Simulation summary

Formula  Symmetry  Case  Theory  Remark  Result  measured
Ag2HgI4  I-4  neutral Ag vacancy (site 2 of 2), 35-atom cell, from the pure elements  PBEsol+D3(BJ)  doubtful: it includes the strain energy of another functional's geometry  defect formation enthalpy ΔH_f 0.9 eV  -
Al₆PAsSb₄  P1, #1  neutral antisite antimony on the arsenic sublattice, 48-atom cell  DD-r2SCANH  -  calculated maximum gap around the Fermi energy 1.647 eV; calculated energy gap between occupied and unoccupied states 1.647 eV  -
(0 1 0) CaTi₂N₃ surface  Immm, #71  8.3 Å film  DFT-PBEsol  -  surface energy 1.3 J/m²  -
(1 0 0) Au₄In surface  I4/m, #87  9.9 Å film  DFT-HSE06  doubtful: it includes the strain energy of another functional's geometry  surface energy 0.9 J/m²  -
In5Ga3Se5S3  P3m1  neutral Ga vacancy (site 1 of 3), 48-atom cell  r2SCAN+D3(BJ)  doubtful: the moment doesn't fit the electron count, so bands are partly filled on this k-mesh  net spin magnetisation per cell 0.625 μ_B; highest spin magnetic moment among all atomic sites 0.053 μ_B  -
(1 0 0) CdZn₂S₃ surface  Imm2, #44  7.7 Å film  rev-vdW-DF2  doubtful: it includes the strain energy of another functional's geometry  surface energy 0.5 J/m²  -
SrPtIn4  Cmcm  (110) surface, 13.2 Å film  BEEF-vdW  doubtful: it includes the strain energy of another functional's geometry  surface energy 0.7 J/m²  -
Hf3P  Cmcm  (010) surface, 5.1 Å film  r2SCAN+SOC  -  DOS within ~0.2 eV of E_F 1.130 states/eV per atom  -
La2SnI2  P-3m1  sheet, 3 layers  vdW-DF3-opt2  -  ionisation energy 4.7 eV  -
Nb4Mo3Ru2  P-3m1  (0001) surface, 8.2 Å film  MS-PBEl  -  calculated E_gap 0.0 eV  -
(1 0 0) Pt₄CuAl₃ surface  Fmmm, #69  7.9 Å film  DFT-PBEsol  -  surface energy 1.9 J/m²  -
TiTaGe  I4/mmm, #139  zirconium dopant on a tantalum site, 1 in 10  DFT-PBEsol  -  DOS within ~0.4 eV of E_F 0.645 states/eV per atom  -
BeZnS₂  Cm, #8  -  DFT-HSE06  -  closest atom–atom distance 2.082 Å  -
CoPd  P3m1, #156  -  BEEF-vdW  doubtful  net spin magnetisation per cell 26.18 μ_B  -
CrGe2F6  P-1  sheet, 2 layers  BEEF-vdW  doubtful  conduction-band effective mass 4.56 m₀  -
beta1-trinickel silicide  -  -  DFT-r2SCAN  -  Poisson's ratio ν_H in the Hill approximation 0.287; longitudinal sound velocity v_l (polycrystalline) 6.958 km/s; polycrystalline transverse sound velocity 3.805 km/s; θ_D^el 578.6 K  -
Cu2TeCl6  -  neutral Cu-on-Te antisite in a sheet, 36-atom cell  DFT-PBEsol  -  electron work function 6.1 eV  -
mercury difluoride (HgF₂)  Fm3̄m, #225  (1 1 0) slab, 21.5 Å film  DFT-HSE06  -  ionisation energy 8.4 eV  -
MgSc₆HfO₁₂  C2, #5  neutral antisite hafnium on the scandium sublattice (site 2 of 4), 40-atom cell  r2SCAN+D3(BJ)-ATM  -  net spin magnetisation per cell 1 μ_B; highest spin magnetic moment among all atomic sites 0.191 μ_B  -
BaPd₄B  Pnma, #62  -  DFT-HSE06  -  DOS within ~0.4 eV of E_F 0.229 states/eV per atom  -
Mg₃CuAl₃Ge₂  P6̄2m, #189  -  PBEsol+D3(BJ)  -  elastic tensor component C33 156.1 GPa; elastic tensor component C44 45.30 GPa; Poisson's ratio ν_H in the Hill approximation 0.247; longitudinal sound velocity v_l (polycrystalline) 6.069 km/s; polycrystalline transverse sound velocity 3.517 km/s; θ_D^el 456.3 K  -
LaPtNi4  Cmmm  -  DFT-HSE06  -  DOS within ~0.4 eV of E_F 0.314 states/eV per atom; degree of spin polarisation around E_F -24.85 %; highest spin magnetic moment among all atomic sites 0.820 μ_B  -
Al5NAs3Sb  Cm  -  DFT-r2SCAN  -  average distance between each Al atom and its closest neighbour 2.164 Å  -
Ba3InO  Pm-3m  N substituting for O, 12.5% N  DFT-r2SCAN  -  DOS within ~0.4 eV of E_F 0.778 states/eV per atom  -
La₄Te₂SeS  P2/m, #10  neutral lanthanum monovacancy (next to 1 S, 2 Se and 3 Te), 32-atom cell  DFT-r2SCAN  -  DOS within ~0.4 eV of E_F 0.478 states/eV per atom  -
YCuSi  P6̄m2, #187  -  DFT-PBEsol  doubtful: it relaxed to a cell whose proportions differ from the given one's by over 8%  average volume per atom 18 Å³/atom  YCuSi (P63/mmc): volume 18.49 Å³/atom (diffraction)
TaMo₃SSe₇  P3m1, #156  neutral molybdenum monovacancy (site 2 of 3), 36-atom cell  r2SCAN+D3(BJ)  -  DOS within ~0.4 eV of E_F 0.420 states/eV per atom  -
BaAu2GaAl  P4/nmm  (100) surface, 6.9 Å film  r2SCAN+SOC  doubtful: it includes the strain energy of another functional's geometry  surface energy 0.8 J/m²  -
VTaNbC₃  P3m1, #156  -  DFT-HSE06  -  DOS within ~0.4 eV of E_F 0.309 states/eV per atom; VRH shear modulus G 234.7 GPa; polycrystalline Young's modulus (Hill) 571.3 GPa; elastic tensor component C11 637.2 GPa; elastic tensor component C12 175.0 GPa; elastic tensor component C13 198.8 GPa  -
Sc₅Pt₄Ga  P4/mmm, #123  neutral antisite scandium on the platinum sublattice (site 2 of 2), 40-atom cell, from the pure elements  DFT-PBEsol  -  defect formation enthalpy ΔH_f 2.5 eV  -
(1 1 0) Zr₅NiZn₄ surface  P4/mmm, #123  9.2 Å film  DFT-HSE06  -  DOS within ~0.2 eV of E_F 0.694 states/eV per atom  -
SnGe₇SeTe₇  P1, #1  antimony dopant on a germanium site (site 4 of 7), 1 in 14  DFT-PBEsol  -  cell parameter a 4.166 Å; lattice parameter b 7.327 Å; length of lattice vector c 14.65 Å; average of the 6 shortest interatomic distances from the doping site 3.069 Å; relative change in mean atomic volume 0.422 %  -